Simulation summary

Crystal; Symmetry; Case; Functional; Computed largest energy gap near the Fermi level [eV]; Computed energy separation between the highest filled and lowest empty states [eV]; experiment
Al7As4Sb3; Imm2, #44; -; TASK; 1.627; 1.627; Al7As4Sb3 (alloy, F-43m): band gap = 1.64 eV (film, photocurrent spectrum)
Cd5STe4; Cm, #8; Se dopant on a Te site (Se_Te) (site 4 of 4), sublattice concentration 1/12; PBEsol+D3(BJ); 0.738; 0.738; -
K2Cd2STe2; C2/m, #12; -; hybrid DFT (HSE06); 2.321; 2.321; -
Ga7AlP4As4; R3m, #160; -; DFT (LDA); 0.934; 0.934; -